Task: estimate the WC result for a two-dimensional crystal of ReSTe (cell parameters taken from NbSTe) (remark: doubtful).
Answer: largest local magnetic moment (spin contribution) 0.000 Bohr magnetons

Q: What does HSE06+SOC give for ordered Si0.75Ge0.25 in No. 115?
A: The calculated lowest direct band-gap energy E_dir is 1.220 eV.

Q: What does AM05 give for YLuO3 in No. 156 (+1% [11-20] uniaxial strain)?
A: The strain-induced change in total energy is 0.205 meV/atom and the uniaxial normal stress (compression negative) is 0.674 GPa.

Task: estimate the PBE result for CuPt-ordered InAlP2 in R3m (-4.5% biaxial strain in the (0001) plane, other dimensions held).
Answer: average nearest-neighbor distance 2.366 angstrom, smallest first-neighbour distance of phosphorus 2.324 angstrom and largest P–ligand distance in the first coordination shell 2.520 angstrom

Task: estimate the PBEsol result for HgAg2O2 in No. 139.
Answer: lowest zone-centre optic mode frequency (negative when imaginary) -35.68 1/cm

Measurements on unstrained LiC (Immm) find a volume of 11.99 Å³/atom (diffraction).
Task: estimate the PBEsol result for LiC in Immm (+1.2% biaxial strain in the (001) plane).
Answer: volume 11.6 Å3/atom

When Mo (Im-3m) is measured, the bulk modulus is 261 GPa (293 K).
Task: estimate the PBE result for Mo (molybdenum).
Answer: B0 262 GPa

Q: What does PBEsol give for AlMoTiC in No. 187 (pressure: 8 GPa)?
A: The volume is 12.7 Å3/atom.

Task: estimate the PBEsol result for ordered Hg0.25Zn0.75S in No. 6.
Answer: calculated Eg 1.08 eV

Q: What does PBEsol give for BaCaSn2O6 in P4/mmm?
A: The E_f is -2.28 eV per atom.

Task: estimate the PBE result for Li2TaNbS6 in Pmc21 (remark: doubtful).
Answer: harmonic mean of the directional hole effective masses 0.320 m_0

Q: What does PBE give for Ge2C in P-3m1?
A: The DOS within ~0.2 eV of EF is 0.256 states/eV per atom.